optB86b-vdW predicts that CInNb2 MAX phase [P6_3/mmc, no. 194] (+1.5% biaxial strain in the (11-20) plane) has a theoretical bandgap of 0.00 eV. Experimentally, unstrained CInNb2 (P63/mmc) has a band gap of 0 eV (a metal, no gap).

r2SCAN+D3(BJ) gives Ga3InSSe3 [P3m1, no. 156] (+1% biaxial strain in the (0001) plane) a direction-averaged hole mass mh (harmonic mean) of 0.307 m0, a ΔE vs. the undeformed cell of 1.690 meV per atom and an average in-plane stress (tensile positive) of 1.125 GPa.

r²SCAN gives ReTe4W [P-6m2, no. 187] an electronic DOS in a window of about ±0.2 eV centered on the Fermi energy of 0.562 states/eV per atom.

PET-OMat-S (machine-learned potential) predicts that Au2Ge2S5 [P-3m1] has an average volume per atom of 18.7 Å^3/atom.

PW91 gives GeSi [P3m1, no. 156] a theoretical smallest direct gap of 0.907 eV.

HSE06@PBE gives gamma-Si3N4 [Fd-3m] a theoretical bandgap of 4.80 eV. As measured, Si3N4 (Fd-3m) has a band gap of 4.8 eV (cubic spinel, powder, soft X-ray absorption and emission spectroscopy).

PBEsol gives Ba2CaO9Zr3 [P-3m1, no. 164] a formation energy of -3.31 eV atom⁻¹.

MACE-MPA-0 (machine-learned potential) predicts that AlLa2O6Ru [Fm-3m, no. 225] has an average volume per atom of 11.9 Å^3/atom.

r²SCAN predicts that rock-salt CsBr [Fm-3m] has an average volume per atom of 49.0 Å^3/atom.

rSCAN predicts that La2Ir2Ga3Sb3 [Cm] (-1% biaxial strain in the (001) plane) has an electronic DOS in a window of about ±0.2 eV centered on the Fermi energy of 0.333 states/eV per atom.

LDA predicts that β-brass (CuZn) [Pm-3m, no. 221] has an average volume per atom of 11.9 Å^3/atom. When it is measured, the volume is 12.77 Å³/atom (diffraction).

r²SCAN predicts that Ge3O8Sn [C2/m, no. 12] has a Sn-site bond length averaged over the 6 nearest neighbours of 2.035 Å.